[vdW-DF] TiTaGe₂Si₂ (110) surface in F222, thickness t = 4.2 Å (remark: doubtful: it includes the strain energy of another functional's geometry): surface energy = 1.02 J/m2
[PBEsol] ZnSnCTe in R3m: lattice constant a = 3.817 Å, lattice constant c = 20.16 Å, density = 6.339 g/cm³, mean distance to the nearest neighbour = 2.210 Å, shortest distance between two atoms = 2.002 Å
[Tersoff (force field)] diamond cubic Si in Fd-3m: bulk modulus = 99 GPa; vs expt.: bulk modulus 97.7 GPa (diamond, 0 K)
[PBEsol] ZrO2 in Pca21: lattice constant a = 5.252 Å, lattice constant b = 5.048 Å, lattice constant c = 5.067 Å, density = 6.093 g/cm³, mean distance to the nearest neighbour = 2.064 Å, shortest distance between two atoms = 2.033 Å; vs expt.: a = 5.26, b = 5.068, c = 5.077 Å (diffraction, on the paper's own axes); ZrO2 (phase not stated): density 5.7 g/cm³ (298 K)
[r2SCAN] NbW₂MoSi₈ in Cmmm, Ga dopant on a Si site (GaSi) (next to 3 Nb, 5 Si and 2 W), dopant: Ga, 12.5%: lattice constant a = 4.575 Å, lattice constant b = 7.979 Å, lattice constant c = 9.155 Å, mean distance from the doped site to its 10 nearest neighbours = 2.668 Å, change in volume per atom = 1.756 %
[r2SCAN+D4] Zn₂C (001) surface in P4₂/mnm, thickness t = 8.2 Å: density of states within about 0.2 eV of the Fermi level = 0.205 states/eV per atom
[PBEsol] Li3Au in Fm-3m, neutral Li vacancy (next to 8 Li), 32-atom cell: mean outward shift of the defect site's first shell of neighbours = -0.199 Å, largest shift of a host atom = 0.199 Å
[PBE] CoGa₂ (001) surface in P4/mmm, thickness t = 17.1 Å: work function = 4.14 eV
[LDA] Cd₂HgCl₆ in C2/m, 2D sheet, layer count 1: formation energy = -1.06 eV/atom
[revPBE] ordered Si₀.₅Ge₀.₅O₂ in C222₁ (remark: doubtful: it includes the strain energy of another functional's geometry): formation energy = -1.99 eV/atom
[LAK] Ga₅N₂PSb₂ in Cm: density of states within about 0.4 eV of the Fermi level = 0.138 states/eV per atom
[PBEsol] Sr₂Ta₂O₇ in Fd-3m, neutral Sr vacancy (VSr), supercell size: 44 atoms, reference: pure elements (remark: doubtful: it includes the strain energy of another functional's geometry): formation energy = 8.31 eV